Calculated properties

- Rb3Bi [No. 225], at 2 GPa: MACE-MPA-0 (machine-learned potential) V/N 41 Å3/atom
- CuBr [P63mc]: MS2 V/N 23 Å3/atom; vs observed: volume = 23.77 Å³/atom (diffraction)
- Ge2BiSbTe5 [No. 160]: rev-vdW-DF2 E_f -0.1 eV per atom
- WZ InP: PET-OMAD-S (machine-learned potential) C44 26.20 GPa, ν (Hill average) 0.297, empirically estimated Vickers hardness 4.516 GPa, longitudinal wave speed cL in a polycrystal 4.662 km/s, isotropic aggregate VS 2.506 km/s, Debye temperature from elastic constants 283.3 K; vs observed: InP (F-43m): Poisson's ratio = 0.36, longitudinal speed of sound = 5.13 km/s, Debye temperature = 321 K; InP (zinc blende, F-43m): microindentation hardness = 430 kgf/mm² (20 g load, PMT-3 microhardness tester); InP (zincblende, F-43m): transverse speed of sound = 3.1 km/s (300 K)
- InSbNi2O6 [No. 146], +2% biaxial strain in the (0001) plane: PW91+U largest local magnetic moment (spin contribution) 1.722 Bohr magnetons; vs observed: unstrained InSbNi2O6 (trigonal corundum-related Ni3TeO6 type, R3): ordered moment = 1.89 μB (for Ni, 1.7 K, neutron powder diffraction)
- HfSeTe, ultrathin sheet: HSEsol calculated smallest valence-to-conduction band gap at the same k-point 1.291 eV
- zincblende SnC [No. 216]: GW (G0W0 from PBE) calculated smallest valence-to-conduction band gap at the same k-point 1.330 eV
- CoNiSi4 [No. 123]: r2SCAN E_f -0.4 eV per atom
- GaVC2 [No. 156], +4.5% uniaxial strain along [0001]: PBE (remark: doubtful) mean density of states in a window of roughly ±0.2 eV centred on EF 0.261 states/eV per atom
- ZrTiMoC [P-6m2]: LDA V/N 14 Å3/atom
- ordered Mg0.5Cd0.25Zn0.25O [No. 123], -1.5% biaxial strain in the (001) plane: LDA energy relative to the unstrained structure 4.861 meV atom⁻¹, mean in-plane stress σ∥ (positive = tensile) -5.002 GPa
- Nb3WO8 [No. 71], at 20 GPa: r2SCAN+rVV10 calculated bandgap 0.0 eV
- B5AlN4P2 [Cm]: PBE (remark: doubtful: the result may have an error that comes from the set-up or the analysis) first-shell ⟨d⟩ at the B site 1.732 angstrom
- h-TiAl2, -0.75% biaxial strain in the (001) plane: PBE V/N 16 Å3/atom; vs observed: unstrained TiAl2 (Cmmm): volume = 16.09 Å³/atom (diffraction)
- LiMn2N2F2 [No. 8], +1% biaxial strain in the (001) plane: PBE (remark: not the ground state; doubtful: the gap is so narrow that the bands may be inverted) harmonic average of the effective mass of holes over crystal directions 6.361 m0
- AgCuHgI4 [P222]: PBE bulk modulus K 15 GPa
- WAl5 [No. 182], +0.8% uniaxial strain along [0001]: r2SCAN avg. transverse strain εT -0.150 %
- beta-LiAl: PBEsol (remark: without LO-TO splitting) highest Γ-point phonon frequency 375 1/cm
- CaMgCl4 [C2/m]: PBE+D3(BJ) V/N 25 Å3/atom
- Pb2HfRuO6 [No. 123]: PBEsol E_f -1.8 eV per atom
- alpha-Cr2O3, -1% biaxial strain in the (0001) plane: PBEsol largest local magnetic moment (spin contribution) 2.403 Bohr magnetons, energy relative to the unstrained structure 1.544 meV atom⁻¹, mean in-plane stress σ∥ (positive = tensile) -2.381 GPa; vs observed: unstrained Cr2O3 (corundum, R-3c): ordered moment = 2.76 μB (for Cr, extrapolated to 0 K)
- SnZnSe2 [No. 160]: GLLB-SC calculated smallest valence-to-conduction band gap at the same k-point 1.310 eV
- CoBr2, ultrathin sheet, +2.4% uniaxial strain along a shortest lattice vector: WC magnetic moment 1.0 μ_B/atom
- CsRbPb2F6 [P4/mmm]: PBE V/N 24 Å3/atom